DFT results

Compound & Symmetry & Case & Method & Remark & Result & measured \\
\hline
L10 NiFe & P4/mmm & -1.5% uniaxial strain along [100] & PBEsol & not the ground state & net magnetization 0.0 μB/atom & unstrained Fe0.5Ni0.5 (alloy, Fm-3m): saturation moment per atom = 1.65 μB (magnetisation) \\
BaCa3O4 & Cmmm & at 3 GPa & r2SCAN & - & volume 15 A^3/atom & - \\
Hf2TiS2Se4 & P3m1 & - & rVV10 & - & volume 24 A^3/atom & - \\
TiCoPtZn & F-43m & on the lattice of TiCoNiZn & r2SCAN & - & elastic constant C12 290.9 GPa; elastic constant C44 164.1 GPa; maximum atom-resolved spin moment 1.228 μB; ν (Hill average) 0.361; longitudinal sound speed in the polycrystalline material 5.984 km s⁻¹; transverse elastic wave velocity in the polycrystal 2.791 km s⁻¹ & - \\
Nb4Au3 & P6/mmm & - & r2SCAN & - & density of states N(E) averaged over approximately EF ± 0.2 eV 0.906 states/eV per atom; shear modulus (VRH average) 69.37 GPa; VRH Young's modulus 185.7 GPa; elastic constant C11 278.7 GPa; elastic constant C12 181.1 GPa; elastic constant C13 117.6 GPa & - \\
Cu4Al2InBS8 & C2 & (001)-plane biaxial strain: +1%, cell clamped out of plane & PBEsol & - & conduction-band effective mass 0.19 m0 & - \\
Y4BiSb3 & Cmmm & - & PBEsol & - & density of states N(E) averaged over approximately EF ± 0.2 eV 0.150 states/eV per atom & - \\
ordered W0.5Mo0.5Pt & Cmmm & - & HSE06 & doubtful: it includes the strain energy of another functional's geometry & heat of formation -0.2 eV per atom & - \\
tungsten(IV) oxide & Pbcn & in the SnO2 lattice & PBEsol & - & density of states N(E) averaged over approximately EF ± 0.4 eV 0.469 states/eV per atom & - \\
Ca2CoO3Br & P4/nmm & - & HISS & - & computed minimum direct band gap 3.742 eV & - \\
Ti2Mo8AlNi & P-1 & P = 3 GPa & PBEsol & - & volume 15 A^3/atom & - \\
La4RhCu3 & Pmm2 & - & PBEsol & - & bulk modulus K 57 GPa & - \\